{"compound": "eta-AuSn4", "space_group": "Ccce", "system": "+3% [100] uniaxial strain", "method": "LDA", "calculated band gap [eV]": 0.00}
{"compound": "PNO2F6", "space_group": "Cmmm", "system": "at 1 GPa", "method": "HISS", "calculated band gap [eV]": 6.58}
{"compound": "tetragonal Ti2N2O", "space_group": "I4/mmm", "method": "WC", "calculated band gap [eV]": 0.58}
{"compound": "tetragonal LiHg2TlS4", "space_group": "I-42m", "method": "HISS", "calculated band gap [eV]": 1.77}
{"compound": "W3VN4", "space_group": "Pm", "method": "HISS+SOC", "calculated band gap [eV]": 0.00}
{"compound": "TaVIn", "space_group": "Imma", "method": "r2SCAN+SOC", "calculated band gap [eV]": 0.00}
{"compound": "tetragonal MgCd2S2Se", "space_group": "I-4m2", "system": "(001) plane strained biaxially by +0.8%", "method": "HSE06", "calculated band gap [eV]": 2.41}
{"compound": "hexagonal quicklime (CaO)", "space_group": "P6_3mc", "method": "EV93", "calculated band gap [eV]": 4.07, "experimental value": "CaO (Fm-3m): band gap = 7.0 eV"}
{"compound": "ScTaAu8", "space_group": "P4/m", "method": "LAK", "calculated band gap [eV]": 0.00}
{"compound": "rhombohedral Pd3Si2", "space_group": "R-3m", "system": "(0001) plane strained biaxially by +2.4%", "method": "LDA", "calculated band gap [eV]": 0.00}
{"compound": "NaYSeTe", "space_group": "I212121", "method": "HSEsol", "calculated band gap [eV]": 3.01}
{"compound": "tetragonal Zr2MoPd", "space_group": "P4/mmm", "system": "cell parameters taken from Ti2MoPd", "method": "HISS", "calculated band gap [eV]": 0.00}
{"compound": "cubic HfTa3C4", "space_group": "Pm-3m", "method": "LDA", "calculated band gap [eV]": 0.00}
{"compound": "rhombohedral Ti3Mg2", "space_group": "R-3m", "system": "(0001) plane strained biaxially by -1.6%", "method": "r2SCAN+D3(BJ)", "calculated band gap [eV]": 0.00}
{"compound": "tetragonal Au2NiIn", "space_group": "I4/mmm", "method": "AM05", "calculated band gap [eV]": 0.00}
{"compound": "monoclinic Na2MgZrSe4", "space_group": "P2/m", "system": "+1% biaxial strain parallel to (010), zero out-of-plane strain", "method": "mTASK", "calculated band gap [eV]": 1.70}
{"compound": "Li2RaGeSe4", "space_group": "I-42m", "system": "+0.8% biaxial strain in the (001) plane", "method": "B3PW91", "calculated band gap [eV]": 2.83}
{"compound": "monoclinic wolframite scandium niobate", "method": "HSE06", "calculated band gap [eV]": 5.20, "experimental value": "band gap = 4.8 eV (monoclinic wolframite-type, powder, UV-vis diffuse reflectance)"}
{"compound": "cubic AgCu", "space_group": "Pm-3m", "method": "LAK", "calculated band gap [eV]": 0.00}
{"compound": "orthorhombic Sr2CoRuFe2Si4", "space_group": "C222", "method": "PBEsol+DMFT", "calculated band gap [eV]": 0.00}
{"compound": "rhombohedral La2ZnPtO6", "space_group": "R-3", "method": "RS-DDH", "calculated band gap [eV]": 3.55}
{"compound": "CdHgC4N4Se3S", "space_group": "P1", "method": "r2SCAN+D3(BJ)-ATM", "calculated band gap [eV]": 2.63}
{"compound": "Ba2Ta2O7", "space_group": "Cmcm", "system": "at 20 GPa", "method": "HISS+SOC", "calculated band gap [eV]": 3.98}
{"compound": "triclinic Ba4Si3GeO12", "space_group": "P1", "method": "HSE06", "calculated band gap [eV]": 5.92}
{"compound": "tetragonal Al4P2AsSb", "space_group": "P-4m2", "method": "LDA", "calculated band gap [eV]": 0.65}
{"compound": "monoclinic CsRbAl2S4", "space_group": "C2", "system": "-1% [010] uniaxial strain", "method": "N12-SX", "calculated band gap [eV]": 4.56}
{"compound": "tetragonal RbCu4S3", "space_group": "P4/mmm", "method": "PBEsol", "calculated band gap [eV]": 0.00}
{"compound": "monoclinic YScIn2N4", "space_group": "C2/m", "method": "DD-r2SCANH", "calculated band gap [eV]": 3.15}
{"compound": "3R-LaCuO2", "method": "revPBE0", "calculated band gap [eV]": 4.77}
{"compound": "monoclinic Cd3PBrI2", "space_group": "Pm", "method": "r²SCAN", "calculated band gap [eV]": 1.72}
{"compound": "triclinic Sn3PO4F3", "space_group": "P1", "system": "cell parameters taken from Ge3PO4F3", "method": "LDA", "calculated band gap [eV]": 3.47, "experimental value": "unstrained Sn3PO4F3 (R3): band gap = 4.31 eV (powder, 295 K, diffuse reflectance)"}
{"compound": "tetragonal AlB4N5", "space_group": "I-4m2", "system": "-1% [110] uniaxial strain", "method": "HSE06", "calculated band gap [eV]": 4.53}